compound  symmetry  case  method  remark  result  measured
Ge, doped with 10^19.92 cm⁻³ Ga and 10^16 cm⁻³ Sb, grown at 900 °C with 10^−1 bar of hydrogen, annealed at 300 °C  -  -  VASP (PBEsol with hybrid band edges)  in holes, at the solubility limit  log10 of the doping limit in cm⁻³ 20.67  -
Cu6Ga4S9  #1  non-spin-polarized  DFT-r2SCAN  -  cell volume per atom 18 Å^3/atom  -
Ta8Nb2Hg4C5  #166  -  DFT-r2SCAN  -  weighted surface energy of the Wulff shape 0.66 J/m2; Wulff area ratio A_{hkl}/A_total for the dominant form 80 %; flatness of the Wulff construction 7.74; Wulff shape elongation 1; sphericity Ψ of the equilibrium particle shape 0.49; formation energy of a 5 nm nanoparticle -0.346 eV atom⁻¹  -
Y2HgSe4 (02-21)  #164  -  r2SCAN+rVV10  -  γ_surf 0.3 J/m2  -
Th2N2Te  #164  -  DFT-r2SCAN  -  net magnetic moment μ 0.0 Bohr magnetons per atom  -
ThP2 (311)  #225  -  r2SCAN+rVV10  -  electron work function 3.4 eV  -
Tl(BF4)F2  P21/c  -  r2SCAN+rVV10  -  net magnetic moment μ 0.0 Bohr magnetons per atom  -
Ca4Cu2ZnSi3 (100)  #11  -  DFT-r2SCAN  -  γ_surf 0.5 J/m2  -
copper(II) selenide  #187  -  DFT-r2SCAN  -  formation enthalpy -0.2 eV atom⁻¹  CuSe (P63/mmc): formation enthalpy = -39.6 kJ/mol (at 298 K, by calorimetry)
HfO2: monoclinic HfO2 with 2 C and 2 F added, and 2 O removed, structure cd0741  -  -  DFT-r2SCAN  -  net change in energy since the start -1.12 eV  -
TbNiBN  P4/nmm  (001) surface  PET-MAD  -  ETS for N2 dissociation (relaxed and evaluated with an ML potential) 4.43 eV; MLIP molecular adsorption energy of N2 (MLIP-relaxed structures) -0.22 eV; dissociative adsorption energy of N2 with fragments on neighboring sites, relaxed and evaluated with a machine-learned potential 3.75 eV  -
cubic GaN, doped with 10^16 cm⁻³ Mg, grown at 950 °C with anion share 0.7  -  -  Ours   (r2SCAN)  -  acceptor ionization energy 0.127 eV  -
boron dihydride (101)  #80  -  r2SCAN+rVV10  may be polar  γ_surf 0.6 J/m2  -
Ag2WS4  I-42m  (001) surface  r2SCAN+rVV10  -  ionization energy 5.8 eV  -
AcNiGe2 (101)  #59  non-spin-polarized  DFT-r2SCAN  -  electron work function 2.8 eV  -
SiC: 4H-SiC with 1 C, 1 O and 1 P added, in charge state −1, structure b5e0f6  -  -  DFT-r2SCAN  -  net change in energy since the start -0.88 eV  -
Ti2Be2C3  #166  -  DFT-r2SCAN  -  cell volume per atom 9 Å^3/atom  -
CsCl-type cesium bromide  -  -  r2SCAN+rVV10  -  ρ_calc 4.57 g/cm³; energy above the convex hull of competing phases -334 meV per atom; atomization energy per atom 3.19 eV atom⁻¹  density = 4.4 g/cm³ (CsCl type), cohesive energy = 591 kJ/mol (heats of formation)
BaZr(BO3)2  R-3  -  DFT-r2SCAN  -  ρ_calc 4.37 g/cm³; energy above the convex hull of competing phases -29 meV per atom; atomization energy per atom 6.89 eV atom⁻¹  -
spinel Lu2MgSe4  -  -  DFT-HSE06  -  theoretical lowest direct bandgap 2.27 eV  -
alpha-Na2MgPb  -  -  DFT-r2SCAN  -  ρ_calc 4.05 g/cm³; energy above the convex hull of competing phases -32 meV per atom; atomization energy per atom 1.92 eV atom⁻¹; DOS at the Fermi level 0.02 per eV per atom  -
Re3TeSe4  #2  -  r2SCAN+rVV10  -  net magnetic moment μ 0.0 Bohr magnetons per atom  -
SmPd2Au3 (011)  #44  -  RPBE  -  E_ads(dissociated CH4, adjacent fragments, RPBE) 1.13 eV  -
Zr3Ni2 (111)  #65  non-spin-polarized  DFT-r2SCAN  -  electron work function 3.9 eV  -
ZnIr2Se4  #227  -  DFT-r2SCAN  -  ρ_calc 8.79 g/cm³; energy above the convex hull of competing phases 24 meV per atom; atomization energy per atom 4.17 eV atom⁻¹  -
TaMoBeB  #38  -  DFT-r2SCAN  -  formation enthalpy -0.6 eV atom⁻¹  -
Ba2TaMo3P4  #132  -  DFT-PBE  -  formation enthalpy -0.7 eV atom⁻¹  -
Ac2Pt  #62  -  DFT-r2SCAN  -  formation enthalpy -0.9 eV atom⁻¹  -
MgTaN2  #194  -  DFT-r2SCAN  the magnetic order is undecided  net magnetic moment μ 0.2 Bohr magnetons per atom  -
La4Ni2ZnSn  I4/mcm  -  DFT-r2SCAN  -  ρ_calc 6.65 g/cm³; atomization energy per atom 4.16 eV atom⁻¹; DOS at the Fermi level 0.976 per eV per atom  -
Ba2IrPtGa2 (0001)  #187  -  r2SCAN+rVV10  -  γ_surf 0.9 J/m2  -
NC|Si2|CH3 at +0.5% strain with 8×10¹² electrons per cm²  -  -  Ours   (LDA, rigid bands)  -  Stark contribution to the band-gap shift 11 meV; gate voltage Vg -2.61 V; capacitive equivalent thickness 1.73 nm  -